Formula  Symmetry  System  lab value  Method  Remark  Result
PtAg₃  Pm3̄m  Bi substituting for Pt (Bi(Pt)), 1 of 8 replaced  -  r2SCAN meta-GGA  -  electronic density of states near the Fermi level (within about 0.4 eV) 0.257 states/eV per atom
ScVAu₄  P4/mmm  (110) facet, t_film = 9.7 Å  -  r2SCAN meta-GGA  -  computed band gap 0.00 eV
TaNb₂Ge₂  P4/mbm  (100) facet, t_film = 3.4 Å  -  HSE06 hybrid DFT  doubtful: it includes the strain energy of another functional's geometry  γ_surf 2.55 J/m²
In₇P₃As₃Sb  Imm2  Te substituting for P (Te(P)) (site 2 of 3), 1 of 6 replaced  -  r2SCAN+SOC  doubtful: it includes the strain energy of another functional's geometry  substitution energy 0.69 eV
V₃Cr  C2/m  -  -  DFT (PBEsol)  -  Debye temperature from elastic constants 343.3 K
MgLa₂SiO₆  R3̄  Cu substituting for Mg (Cu(Mg)), 1 of 7 replaced  -  PET-OMat-S (machine-learned potential)  -  substitution energy 5.23 eV
RhSb  -  (001) film, about 10 Å thick  -  HSE06 hybrid DFT  doubtful  work function Φ 4.80 eV
Au₂Cu₂SnSb  I4mm  -  -  PET-MAD-S 1.6 (machine-learned potential)  -  heat of formation -0.01 eV per atom
FeB4  Pnnm  -  a = 4.579, b = 5.298, c = 2.999 Å (orthorhombic Pnnm, single crystal X-ray diffraction, on the paper's own axes)  r2SCAN meta-GGA  -  ρ 4.633 g/cc; average nearest-neighbour interatomic distance 1.753 Å; lattice parameter along the a axis 4.511 Å; b 5.251 Å; lattice parameter c 2.999 Å; average bond length from Fe to its 12 closest atoms 2.133 Å
M'-YTaO4  P2/c  Sn substituting for Y, 1 in 4  YTaO4 (P2/c): optical gap 5.1 eV (at an unstated temperature, from absorption and luminescence, on a powder)  DFT-LDA  -  computed largest eigenvalue gap in the neighborhood of the Fermi level 1.971 eV; computed energy of the lowest unoccupied state relative to the highest occupied state 0.000 eV
Ge₄Bi₃InTe₁₀  Pm  neutral antisite Ge on the Te sublattice (Ge(Te)) (site 10 of 10), 36-atom supercell, referenced to the pure elements  -  OFR2  doubtful: it includes the strain energy of another functional's geometry  formation enthalpy 1.33 eV
6H-perovskite Ba₃CaRu₂O₉  -  -  -  r2SCAN meta-GGA  not the ground state; doubtful: a missing or small moment may come from starting with too little spin, or none  largest single-site spin moment (m_max) 1.119 Bohr magnetons